DFT results

## Ca3ZnAl3Cd2 [P-62m]
DFT-HSE06 results
D(E) averaged from about 0.2 eV below to about 0.2 eV above EF: 0.329 states/eV per atom

## GaAl2N3 [P3m1]
DD-r2SCANH results
calculated minimum direct band gap: 5.033 eV
experiment: GaAl2N3 (alloy, P63mc): band gap 4.87 eV (film, optical transmittance and reflectance)